- YSc2N3 (space group Cmcm), Si substituting for N (next to 2 Sc and 3 Y), 1 in 18: HSE06 substitution energy 6.42 eV
- La2InSi2 (space group No. 127), Ge replacing Si, 1 out of 12: PET-OMAD-S (machine-learned potential) substitution energy -0.26 eV
- CoPt9Sn2 (space group No. 123), Al replacing Sn, 1 out of 4: PBEsol+DMFT (remark: not the ground state) largest lasting moment of a d shell in the paramagnet 1.906 μB, largest instantaneous moment of a d shell 2.073 μB
- MgCd2Se3 (space group P1), Cl substituting for Se (site 1 of 6), 1 in 12: r2SCAN+D3(BJ) (remark: doubtful: it includes the strain energy of another functional's geometry) substitution energy 0.81 eV
- MgZn2HgSe2Te2 (space group No. 6): TASK mean electron mass 0.14 electron masses
- TaHf2S4Te2 (space group No. 8): r2SCAN+D3(BJ) volume 24.1 Å³ per atom
- TiPd3 (space group No. 139), (100) surface plane, 9.7-Å-thick slab: LDA work function 4.63 eV
- Fe2PtNiN (space group P4/mmm): HSE06 largest spin moment on one atom 3.243 μB
- Ba3Hf2MnO9 (space group No. 164), neutral H interstitial, 30 atoms per supercell: BLYP net spin moment of the cell 6.997 μB, largest spin moment on one atom 3.489 μB
- YScRh2Te2 (space group No. 115): PBEsol volume 21.3 Å³ per atom
- RuTlF6 (space group No. 148), Pd replacing Ru, 1 out of 4: PBEsol+DMFT largest lasting moment of a d shell in the paramagnet 2.638 μB, largest instantaneous moment of a d shell 2.855 μB
- NbS (space group No. 164), Sn replacing Nb, 1 out of 18: TM density of states within about 0.4 eV of the Fermi level 0.585 states/eV per atom
- Si7CGe6 (space group R3): LDA theoretical widest gap near the Fermi level 0.582 eV, theoretical gap between filled and empty levels 0.582 eV
- Rh2AgSn4 (space group No. 166), (10-11) surface plane, 10.9-Å-thick slab: r²SCAN mean distance to the nearest neighbour 2.676 Å, distance between the film's outermost nuclei 9.446 Å, shortest distance between two atoms 2.612 Å
- Cu3Nb2O8 (space group No. 2): HSE06 (remark: not the ground state) theoretical gap between filled and empty levels 2.921 eV, largest spin moment on one atom 0.760 μB [experiment: ordered moment = 0.69 μB (triclinic, polar helicoidal magnetic phase, powder, for Cu, 1.6 K)]
- Sr2MgAu3Ga4 (space group No. 115), neutral Au vacancy (5-fold site), 30 atoms per supercell: HISS density of states within about 0.4 eV of the Fermi level 0.383 states/eV per atom
- SrZnBiF (space group No. 129): r²SCAN lattice constant a 4.369 Å, lattice constant c 9.546 Å
- Hf3Zr3In8 (space group No. 38): PET-MAD-S 1.6 (machine-learned potential) transverse speed of sound in a polycrystal 2.302 km/s, elastic Debye temperature 266.2 K
- ScIn3Ga2Al4N10 (space group No. 5): HSE06 mean distance from In to its 4 nearest neighbours 2.130 Å, mean distance from Sc to its 4 nearest neighbours 2.074 Å
- MgCd3SeTe3 (space group P3m1), neutral F interstitial, 32-atom cell, from the pure elements: LDA (remark: doubtful: it includes the strain energy of another functional's geometry) defect formation energy -3.15 eV
- BaAl4O7 (space group Pmn21): GW (G0W0 from r2SCAN) theoretical widest gap near the Fermi level 7.045 eV, theoretical gap between filled and empty levels 7.045 eV
- Sb2S3, two-dimensional crystal: r²SCAN ionization potential 5.67 eV
- ScTi2PtN (space group No. 140): r²SCAN energy of formation -1.45 eV per atom
- UCu2P2O10 (space group No. 12), N replacing O (site 4 of 4), 1 out of 20: PBEsol+U net spin moment of the cell 1 μB, largest spin moment on one atom 0.712 μB